Computed values

GeBiSbS4 (R3m) | rev-vdW-DF2 | V/N: 23.8 Å³ per atom
NiCu4 (C2/m), ε_biax = -1% in the (100) plane | LDA | V/N: 10.6 Å³ per atom
YScGa2N4 (I-4) | PBEsol | V/N: 13.5 Å³ per atom
hcp Cu (P63/mmc), +1.6% biaxial strain in the (0001) plane | MEAM (force field) | V/N: 12.1 Å³ per atom [experiment: unstrained Cu (Fm-3m): volume = 11.81 Å³/atom (diffraction)]
Zn7S4Se3 (R3m), R3m ordered phase, 14% dissimilar pairs | PBEsol | V/N: 20.5 Å³ per atom
zinc-blende GaSb (F-43m) | LAK | V/N: 30.6 Å³ per atom
bismuth monophosphide (BiP) (R3m) | r²SCAN | V/N: 26.0 Å³ per atom
Fe2PtPd3Ni2 (Amm2), +1.2% [010] uniaxial strain | EAM (force field) | V/N: 13.1 Å³ per atom
GaAl2Sb3 (I-4m2), -1% [001] uniaxial strain | MACE-MPA-0 (machine-learned potential) | V/N: 29.8 Å³ per atom
Ba2TiSnO6 (Fm-3m), ε_biax = -2.4% in the (001) plane | PET-OMat-S (machine-learned potential) | V/N: 13.5 Å³ per atom
In2AlSb3 (I-4m2), +0.5% biaxial strain in the (001) plane | PBEsol | V/N: 32.9 Å³ per atom
Cu6AlGe (Pmm2), ε_biax = +2% in the (100) plane | SevenNet-l3i5 (machine-learned potential) | V/N: 12.8 Å³ per atom